Simulation summary

Task: estimate the r2SCAN result for MoNb3Ti4N4 [I4mm].
Answer: E_form -1.17 eV per atom

Q: What does PBEsol give for SnO2 [Pnma]?
A: The average volume per atom is 11.7 Å^3/atom.
Experiment gives SnO2 (P42/mnm) a volume of 11.92 Å³/atom (diffraction).

Q: What does HSE06 give for NiAs-type ScTe [P63/mmc]?
A: The lowest Γ-point phonon frequency excluding acoustic modes (imaginary reported as negative) is 121.5 1/cm.

Q: What does r2SCAN give for LaO2 [Immm] (remark: without LO-TO splitting)?
A: The top zone-centre optical mode is 872 1/cm.

Q: What does HSE06+D3 give for GaInS3 [Cmc21] (+1.5% (010) biaxial strain, out-of-plane dimension fixed)?
A: The calculated minimum direct energy gap is 2.835 eV, the strain energy is 4.318 meV per atom and the average in-plane stress (tensile positive) is 2.088 GPa.
Experiment gives unstrained GaInS3 (P61) a band gap of 2.73 eV (imaging spectroscopic ellipsometry).

Task: estimate the PBEsol result for AgIr2Ru3 [P3m1] (remark: without LO-TO splitting).
Answer: top zone-centre optical mode 238 1/cm

Task: estimate the HSE06 result for ZnPdZrMg [F-43m].
Answer: near-Fermi-level density of states (DOS, window half-width ≈ 0.2 eV) 0.389 states/eV per atom and avg. Fermi velocity v_F 4.971 10⁵ m/s

Task: estimate the r2SCAN result for Pd3AuW2 [Pmm2] (uniaxial strain ε = +0.8% along [001]).
Answer: average volume per atom 15.3 Å^3/atom

Q: What does DD-r2SCANH give for GaAlTeS [P3m1]?
A: The calculated bandgap is 1.89 eV.

Q: What does HSE06 give for ordered HgSe0.8Te0.2 [R3m] (uniaxial strain ε = +2.4% along [0001])?
A: The calculated bandgap is 0.00 eV.

Task: estimate the vdW-DF-cx result for Ir2MoSi2 [P-3m1].
Answer: E_form -0.29 eV per atom

Q: What does HSE06 give for TiBiS2 [P-6m2] (+5.4% shear strain between [11-20] and [0001])?
A: The near-Fermi-level density of states (DOS, window half-width ≈ 0.2 eV) is 0.150 states/eV per atom, the spin polarization around the Fermi energy is 10.72 %, the highest spin moment of any atom is 0.699 μB, the strain energy is 1.712 meV per atom and the shearing stress (τ) is 0.487 GPa.

Task: estimate the LDA (VWN) result for ordered Hf0.5Zr0.5TaGe [I4mm].
Answer: near-Fermi-level density of states (DOS, window half-width ≈ 0.2 eV) 0.478 states/eV per atom

Q: What does TM give for CuLaSi [P63/mmc]?
A: The near-Fermi-level density of states (DOS, window half-width ≈ 0.2 eV) is 0.591 states/eV per atom.

Task: estimate the EAM (force field) result for FeTa5 [P4/mmm].
Answer: modulus of rigidity (Hill average) 59.65 GPa, Hill Young's modulus E_H 160.5 GPa, stiffness matrix element C11 207.6 GPa, stiffness matrix element C12 152.9 GPa, stiffness matrix element C13 145.2 GPa and stiffness matrix element C33 263.1 GPa

Q: What does SevenNet-l3i5 (machine-learned potential) give for MoBaAsO6 [P312] (remark: without LO-TO splitting)?
A: The top zone-centre optical mode is 716 1/cm.

Q: What does PBEsol give for anatase-type ZrO2?
A: The lowest Γ-point phonon frequency excluding acoustic modes (imaginary reported as negative) is 125.5 1/cm.

Q: What does HSE06+BSE give for ordered Hf0.5Zr0.5O2 [Pc] (+1% (001) biaxial strain)?
A: The binding energy of the lowest zero-momentum exciton is 0.623 eV, the E_X (lowest bright state) is 5.170 eV and the index of refraction n at a wavelength of 589 nm accounting for electron-hole attraction is 2.302.

Q: What does MACE-MPA-0 (machine-learned potential) give for Cr3V [Immm]?
A: The average volume per atom is 12.2 Å^3/atom.

Task: estimate the evGW@r2SCAN result for Cs2SiCl6 [Fm-3m].
Answer: calculated bandgap 7.28 eV

Task: estimate the vdW-DF-cx result for Ni2FeMn3 [P4/mmm] (-1.5% (110) biaxial strain) (remark: doubtful: the cells may be in different spin or electronic states, so their differences needn't come from the stated change).
Answer: near-Fermi-level density of states (DOS, window half-width ≈ 0.2 eV) 0.901 states/eV per atom, spin polarization around the Fermi energy 18.28 % and highest spin moment of any atom 3.350 μB

Q: What does PET-OMAD-S (machine-learned potential) give for Zn3Cd3S5Se [P3m1]?
A: The stiffness matrix element C44 is 19.08 GPa, the ν_VRH is 0.344, the isotropic aggregate V_P is 4.445 km/s, the aggregate shear-wave velocity V_S is 2.166 km/s and the elastic Debye temperature θ_D is 256.8 K.

Task: estimate the MACE-MPA-0 (machine-learned potential) result for Cs2Cd2OSe2 [C2/m].
Answer: average volume per atom 30.8 Å^3/atom

Task: estimate the PBEsol result for stannite CdCu2GeTe4.
Answer: calculated bandgap 0.00 eV

Task: estimate the HSE06 result for Ga2MgSiP4 [I-42m] (same cell size and shape as MgGa2SiAs4).
Answer: calculated bandgap 1.88 eV

Task: estimate the PBEsol result for RuHf2 [P4/mmm].
Answer: ab-plane electron-phonon resistivity at 300 K 22.40 uOhm cm, phonon-limited electrical resistivity ρ_c at 300 K 39.58 uOhm cm, total EPC strength λ 0.492 and 300 K electron mean free path 6.527 nm

Task: estimate the rev-vdW-DF2 result for PdNiCuSn [I-4m2].
Answer: average volume per atom 14.4 Å^3/atom

Q: What does DD-r2SCANH give for ordered Ga0.5Al0.5Sb [Pmm2]?
A: The calculated minimum direct energy gap is 1.352 eV.

Task: estimate the r2SCAN result for InCuSb [F-43m].
Answer: mass per unit volume 7.501 g/cc, average nearest-neighbor distance 2.784 Å, length of lattice vector a 6.429 Å and average nearest-neighbor distance at the 4-coordinate In site 2.784 Å

Q: What does PBEsol give for TiNbZn [Imm2]?
A: The average volume per atom is 16.0 Å^3/atom.

Q: What does TPSS give for Ni2Ga2Al [P-3m1] (+1% biaxial strain in the (0001) plane)?
A: The near-Fermi-level density of states (DOS, window half-width ≈ 0.2 eV) is 0.283 states/eV per atom.

Task: estimate the PET-OMat-S (machine-learned potential) result for AlCoZnZr [F-43m].
Answer: isotropic aggregate V_P 5.365 km/s, aggregate shear-wave velocity V_S 2.573 km/s and elastic Debye temperature θ_D 349.0 K